DFT-r2SCAN predicts that Y2Ni2PbBi [P-4m2] has a crystal density of 8.75 g/cm^3, an energy above the lowest-energy combination of other phases of 22 meV atom⁻¹, a cohesion energy of 4.39 eV atom⁻¹ and an electronic DOS g(EF) of 0.69 per eV per atom.
DFT-r2SCAN predicts that the (331) surface of Heusler Rh2ZrSn [Fm-3m] has a surface energy γ of 1.47 J/m².
DFT-r2SCAN gives τ-boride Ni21Sn2B6 a largest atomic magnetic moment of 0.64 μB, a Js of 0.06 T, a magnitude of the spin polarisation of the Fermi-level density of states of 15 % and an energetic preference for ferromagnetism over the lowest-lying alternative ordering of 27 meV per magnetic atom.
DFT-r2SCAN gives Br|Si3|H at −2% strain with 19.5×10¹² electrons per cm² a band gap change due to the Stark effect of 28 meV, a VG of 1.60 V and a capacitive equivalent thickness of 1.41 nm.
HSE (33% exact exchange) defect energies in mass action predicts that GaP with 40% GaAs, doped with 10^19.24 cm⁻³ Be, grown at 1000 °C with anion share 0.65 and 10^−2 bar of hydrogen, annealed at 500 °C has a log₁₀(p/cm⁻³) of 19.24 and a thermodynamic supersaturation of -0.143 eV.
DFT-PBE predicts that the oxygen-bridged dimer NC–Si–O–Si(O)–H at an applied strain of −1% has a strain and crowding energy E_strain+crowding of 1.07 eV per dimer and an ionization energy of 6.70 eV.
Our DFT code (r2SCAN) predicts that ZnTe doped to 10^20.7 cm⁻³ with copper and grown at 1000 °C with the anion chemical potential a fraction 1 of the way from the anion-poor to the anion-rich limit has a log₁₀(p/cm⁻³) of 20.67, a log10 of the compensating charge concentration in cm⁻³ of 18.09, a log₁₀ of the solubility C_sol in cm⁻³ of 20.68 and a thermodynamic supersaturation of 0.0133 eV.
DFT-r2SCAN gives LiAl3B2O8 [Pmc2_1] a net magnetization of 0.00 Bohr magnetons per atom.
DFT-r2SCAN predicts that AlAcO3 [Pm-3m] has a shear elastic modulus of 135 GPa and an elastic modulus of 331 GPa.
In experiments on PdGa (P213), the volume is 14.68 Å³/atom (295 K, diffraction). DFT-r2SCAN predicts that PdGa [P2_13] has a mean atomic volume of 14.8 Å³ per atom.
r2SCAN+rVV10 gives KTi2As2H [P4/mmm] a mean atomic volume of 19.6 Å³ per atom.
DFT-r2SCAN gives Al2O3: α-Al2O3 with 2 C, 1 O and 1 Si added, and 3 Al removed, in charge state +1, structure a51dac an energy relative to the starting structure of -9.27 eV.
r2SCAN+rVV10 predicts that the Zr2ReNi (331) surface [Fm-3m] has a surface energy γ of 2.44 J/m².
vdW-DF-cx predicts that BaHF [P-62m] has a formation energy from the elements of -2.28 eV atom⁻¹.
DFT-r2SCAN predicts that PrPt3 [Pm-3m] has a mean atomic volume of 18.4 Å³ per atom.
DFT-r2SCAN gives alpha-CdSO4 a r2SCAN-calculated ε_inf of 2.99.
DFT-r2SCAN predicts that Sr3Ca3IrPt2 [P-62m] (species: H2 O2) has a negative of the reaction energy for H2 uptake of 1.90 eV per molecule, a first-step H2 uptake by mass of 0.42 %, a negative of the reaction energy for O2 uptake of 12.44 eV per molecule and a first-step O2 uptake by mass of 1.7 %.
r2SCAN+rVV10 gives ilmenite-type MgSnO3 an electron DOS mass of 0.32 m₀, a lightest principal electron mass of 0.32 m₀, a heaviest principal electron mass of 0.34 m₀, an interband spacing to the next-higher band at the electron band edge of 3.30 eV, a hole DOS mass of 8.88 m₀ and an effective hole mass mh* along the direction of smallest mass of 2.45 m₀.
VASP (r2SCAN) gives InP containing 2×10¹⁶ cadmium atoms/cm³ at a strain of +0.6% an EB of 42.1 meV, a r_rms of 2.42 nm and a carrier freezeout temperature (Tfo) of 119 K.
DFT-r2SCAN predicts that ordered Ba0.5Sr0.5Al3 [Amm2] has a crystal density of 3.20 g/cm^3, an energy above the lowest-energy combination of other phases of 31 meV atom⁻¹, a cohesion energy of 3.43 eV atom⁻¹ and an electronic DOS g(EF) of 0.37 per eV per atom.
an optimally tuned hybrid (PBE-based, with a spin-orbit correction) gives Ta9O21(AsO4) [I-4] a theoretical energy difference ΔEg between the smallest direct and fundamental band gaps using the optimally tuned (OT) hybrid of 0.03 eV.
Our DFT code (PBE) predicts that the Cu Σ5(310) GB with C has a work of separation W_sep of 2.35 J/m², a solute segregation energy ΔE_seg of -0.773 eV per solute, a segregation energy of the most weakly bound solute of -0.773 eV and a grain boundary excess volume per unit area of 0.477 Å.
Our DFT code (r2SCAN) predicts that SnSe doped to 10^16 cm⁻³ with silver and grown at 320 °C with the anion chemical potential a fraction 1 of the way from the anion-poor to the anion-rich limit (remark: an upper limit) has a log10 of the compensating charge concentration in cm⁻³ of 12.
VASP (LDA) gives Ce center in the {Ca9Y3}[Sc8](Si9Al3)O48 lattice a hν_em of 2.408 eV and a phonon broadening at 300 K of 247 meV.